{"formula": "KSbB₂O₆", "sg": "Cc", "xc": "PBEsol, quasi-harmonic to first order", "average linear thermal expansion coefficient at room temperature (PBEsol) [ppm/K]": 13.3, "PBEsol mean coefficient of linear thermal expansion (CLTE) between 300 and 1000 K [ppm/K]": 15.0, "average Grüneisen parameter at room temperature (PBEsol)": 0.97, "thermal pressure coefficient αK_T at room temperature (PBEsol) [MPa/K]": 2.09}
{"formula": "Cu₂TiGa intermetallic", "sg": "Fm3̄m", "xc": "PBEsol, quasi-harmonic to first order", "average linear thermal expansion coefficient at room temperature (PBEsol) [ppm/K]": 13.3, "PBEsol mean coefficient of linear thermal expansion (CLTE) between 300 and 1000 K [ppm/K]": 13.9, "average Grüneisen parameter at room temperature (PBEsol)": 1.97}
{"formula": "lithium fluoride", "xc": "PBEsol, quasi-harmonic to first order", "average linear thermal expansion coefficient at room temperature (PBEsol) [ppm/K]": 37.8, "average Grüneisen parameter at room temperature (PBEsol)": 1.80, "measured": "linear thermal expansion coefficient = 34.4 10⁻⁶/K (cubic), Grüneisen parameter = 1.5 (295 K, quoted experimental value)"}
{"formula": "Th₂Pd₂Sn intermetallic", "sg": "P4/mbm", "xc": "PBEsol, quasi-harmonic to first order", "average linear thermal expansion coefficient at room temperature (PBEsol) [ppm/K]": 10.3, "PBEsol mean coefficient of linear thermal expansion (CLTE) between 300 and 1000 K [ppm/K]": 10.6, "average Grüneisen parameter at room temperature (PBEsol)": 2.01, "thermal pressure coefficient αK_T at room temperature (PBEsol) [MPa/K]": 3.57}
{"formula": "calcium ruthenium germanide CaRuGe", "sg": "P4/nmm", "xc": "PBEsol, quasi-harmonic to first order", "average linear thermal expansion coefficient at room temperature (PBEsol) [ppm/K]": 9.0, "average Grüneisen parameter at room temperature (PBEsol)": 0.90, "PBEsol linear CTE along a at room temperature [ppm/K]": 4.6, "axial thermal expansivity in the b direction at room temperature from DFT-PBEsol [ppm/K]": 4.6, "PBEsol linear thermal expansion coefficient along the c axis at room temperature [ppm/K]": 17.6}
{"formula": "VRuRhZn intermetallic", "sg": "P4/nmm", "xc": "PBEsol, quasi-harmonic to first order", "average linear thermal expansion coefficient at room temperature (PBEsol) [ppm/K]": 8.2, "PBEsol mean coefficient of linear thermal expansion (CLTE) between 300 and 1000 K [ppm/K]": 8.7, "average Grüneisen parameter at room temperature (PBEsol)": 2.00}
{"formula": "MgCrO4", "sg": "Cmcm", "xc": "PBEsol, quasi-harmonic to first order", "average linear thermal expansion coefficient at room temperature (PBEsol) [ppm/K]": 11.1, "PBEsol mean coefficient of linear thermal expansion (CLTE) between 300 and 1000 K [ppm/K]": 12.9, "average Grüneisen parameter at room temperature (PBEsol)": 0.82}
{"formula": "cinnabar mercury telluride", "sg": "P3₁21", "xc": "PBEsol, quasi-harmonic to first order", "average linear thermal expansion coefficient at room temperature (PBEsol) [ppm/K]": 23.5, "average Grüneisen parameter at room temperature (PBEsol)": 1.57, "measured": "HgTe (F-43m): linear thermal expansion coefficient = 4 10⁻⁶/K, Grüneisen parameter = -1.2 (limit T to 0 K, from thermal data)"}
{"formula": "Lu₃Rb₃Te₂S₄", "sg": "P3̄m1", "xc": "PBEsol, quasi-harmonic to first order", "average linear thermal expansion coefficient at room temperature (PBEsol) [ppm/K]": 15.6, "PBEsol mean coefficient of linear thermal expansion (CLTE) between 300 and 1000 K [ppm/K]": 16.0, "average Grüneisen parameter at room temperature (PBEsol)": 1.36}
{"formula": "rubidium nickel bromide Rb₂NiBr₆", "sg": "Fm3̄m", "xc": "PBEsol, quasi-harmonic to first order", "average linear thermal expansion coefficient at room temperature (PBEsol) [ppm/K]": 47.6, "average Grüneisen parameter at room temperature (PBEsol)": 1.43, "thermal pressure coefficient αK_T at room temperature (PBEsol) [MPa/K]": 1.99}
{"formula": "Pd₄Ca₂GeAs", "sg": "Pmn2₁", "xc": "PBEsol, quasi-harmonic to first order", "average linear thermal expansion coefficient at room temperature (PBEsol) [ppm/K]": 14.2, "PBEsol mean coefficient of linear thermal expansion (CLTE) between 300 and 1000 K [ppm/K]": 14.7, "average Grüneisen parameter at room temperature (PBEsol)": 1.98}
{"formula": "LuThPd₂ intermetallic", "sg": "Amm2", "xc": "PBEsol, quasi-harmonic to first order", "average linear thermal expansion coefficient at room temperature (PBEsol) [ppm/K]": 9.5, "PBEsol mean coefficient of linear thermal expansion (CLTE) between 300 and 1000 K [ppm/K]": 9.6, "average Grüneisen parameter at room temperature (PBEsol)": 1.58}
{"formula": "sodium copper aluminum phosphide Na₂CuAlP₂", "sg": "Ibam", "xc": "PBEsol, quasi-harmonic to first order", "average linear thermal expansion coefficient at room temperature (PBEsol) [ppm/K]": 21.6, "average Grüneisen parameter at room temperature (PBEsol)": 1.50, "thermal pressure coefficient αK_T at room temperature (PBEsol) [MPa/K]": 3.17}
{"formula": "NaLuF4", "sg": "I41/amd", "xc": "PBEsol, quasi-harmonic to first order", "average linear thermal expansion coefficient at room temperature (PBEsol) [ppm/K]": 25.0, "average Grüneisen parameter at room temperature (PBEsol)": 1.76}
{"formula": "matlockite-type BaIF", "sg": "P4/nmm", "xc": "PBEsol, quasi-harmonic to first order", "average linear thermal expansion coefficient at room temperature (PBEsol) [ppm/K]": 26.3, "average Grüneisen parameter at room temperature (PBEsol)": 1.65, "thermal pressure coefficient αK_T at room temperature (PBEsol) [MPa/K]": 2.36}
{"formula": "AcTaO4", "sg": "C2/c", "xc": "PBEsol, quasi-harmonic to first order", "average linear thermal expansion coefficient at room temperature (PBEsol) [ppm/K]": 10.8, "PBEsol mean coefficient of linear thermal expansion (CLTE) between 300 and 1000 K [ppm/K]": 11.6, "average Grüneisen parameter at room temperature (PBEsol)": 1.68}
{"formula": "M-type lutetium tantalate", "sg": "C2/c", "xc": "PBEsol, quasi-harmonic to first order", "average linear thermal expansion coefficient at room temperature (PBEsol) [ppm/K]": 7.3, "PBEsol mean coefficient of linear thermal expansion (CLTE) between 300 and 1000 K [ppm/K]": 8.5, "average Grüneisen parameter at room temperature (PBEsol)": 1.35, "thermal pressure coefficient αK_T at room temperature (PBEsol) [MPa/K]": 3.63}
{"formula": "hafnium titanium boride HfTi₂B₆", "sg": "P6/mmm", "xc": "PBEsol, quasi-harmonic to first order", "average linear thermal expansion coefficient at room temperature (PBEsol) [ppm/K]": 4.9, "PBEsol mean coefficient of linear thermal expansion (CLTE) between 300 and 1000 K [ppm/K]": 6.8, "average Grüneisen parameter at room temperature (PBEsol)": 1.32}